Calculated properties

Calculations on ZnLu2O4 (No. 227) with HSE yield an average volume per atom of 13.6 Å3/atom.
Calculations on Sn4MnTc (No. 97) with r²SCAN yield an average volume per atom of 20.2 Å3/atom.
Calculations on Co3SrO5 (No. 63) with r²SCAN yield an average volume per atom of 10.2 Å3/atom.
As measured, Mn4Cu3CaO12 (Im-3) has a volume of 9.49 Å³/atom (diffraction). With GGA-PBE, we obtain for quadruple perovskite Mn4Cu3CaO12 an average volume per atom of 9.5 Å3/atom.
With GGA-PBE, we obtain for Ir3FeGd2 (No. 166) an average volume per atom of 17.8 Å3/atom.
With r²SCAN, we obtain for CaSr3O4 (No. 221) an average volume per atom of 16.4 Å3/atom.
Calculations on Y5ScO9 (Cm) with r²SCAN yield an average volume per atom of 13.3 Å3/atom.
Calculations on defect chalcopyrite magnesium gallium selenide with GGA-PBE yield an average volume per atom of 26.4 Å3/atom.
As measured, Li2Te (Fm-3m) has a volume of 22.93 Å³/atom (diffraction). With r²SCAN, we obtain for antifluorite dilithium telluride (No. 225) an average volume per atom of 23.1 Å3/atom.
Calculations on Os2Si (Fm-3m) with r²SCAN yield an average volume per atom of 14.8 Å3/atom.
Calculations on Cu3TaS4 (copper tantalum sulfide) (No. 121) with r²SCAN yield an average volume per atom of 18.7 Å3/atom.
Calculations on IrOs3MnTi3 (No. 166) with r²SCAN yield an average volume per atom of 14.4 Å3/atom.
Calculations on MoRbBr3 (No. 15) with r2SCAN+U+rVV10 yield an average volume per atom of 33.1 Å3/atom.
As measured, UN (Fm-3m) has a volume of 14.62 Å³/atom (diffraction). With r²SCAN, we obtain for UN (P63/mmc) (no spin) an average volume per atom of 14.3 Å3/atom.
With r2SCAN+D4, we obtain for GeS2Br6F6 (P-1) an average volume per atom of 24.8 Å3/atom.
With r2SCAN+U, we obtain for MnRa2SiO6 (No. 4) an average volume per atom of 15.5 Å3/atom.
In the lab, Pt2HgSe3 (C2/m) shows a volume of 23.82 Å³/atom (diffraction). With r2SCAN+rVV10, we obtain for Pt2HgSe3 (No. 166) an average volume per atom of 24.4 Å3/atom.
With r²SCAN, we obtain for PdHfF6 (R-3) an average volume per atom of 15.2 Å3/atom.
With r²SCAN, we obtain for Li2GeAs2 (No. 15) an average volume per atom of 21.0 Å3/atom.
With r²SCAN, we obtain for CoFeRe2Si2 (No. 40) an average volume per atom of 11.6 Å3/atom.
With r²SCAN, we obtain for RbTaF6 (rubidium hexafluorotantalate(V)) (No. 148) an average volume per atom of 16.2 Å3/atom.
Calculations on BiBaRb (No. 194) with r2SCAN+rVV10 yield an average volume per atom of 41.4 Å3/atom.
With r²SCAN, we obtain for Ba5As2Te2 (No. 12) an average volume per atom of 47.2 Å3/atom.
Calculations on Rh2Sb3P3 (No. 148) with r²SCAN yield an average volume per atom of 20.6 Å3/atom.